## CsCl-type RuGa
r2SCAN meta-GGA results
volume: 13.5 Å³ per atom
measured: volume = 13.64 Å³/atom (diffraction)

## trigonal TiMoC (P3m1), biaxially strained by -1.2% in the (10-10) plane
DFT (PBE) results
density of states within about 0.2 eV of the Fermi level: 0.611 states/eV per atom
mean Fermi velocity: 2.178 10⁵ m/s
energy relative to the unstrained cell: 3.987 meV/atom
mean in-plane stress, positive in tension: -4.235 GPa

## hexagonal LiAuSn (P63/mmc)
DFT (PBE) results
calculated band gap: 0.00 eV

## rhombohedral PtAgRu3 (R3m)
DFT (PBEsol) results
density of states within about 0.2 eV of the Fermi level: 1.120 states/eV per atom

## tetragonal RbNaHI (P4mm), +2% uniaxial strain parallel to [001]
DFT (PBE) results
mean transverse strain: -0.287 %

## monoclinic InCrBr3 (P21/c), under biaxial strain of -1.5% in the (001) plane, other dimensions fixed
rev-vdW-DF2 results
mean distance to the nearest neighbour: 2.656 Å
shortest distance from Cr to its first shell of neighbours: 2.499 Å
longest distance from Cr to its first shell of neighbours: 2.563 Å

## orthorhombic VMnB (Fmmm)
r2SCAN meta-GGA results
calculated band gap: 0.00 eV

## hexagonal TaTi2C2Si (P-6m2), +0.8% uniaxial strain parallel to [11-20]
SevenNet-0 (machine-learned potential) results
volume: 12.4 Å³ per atom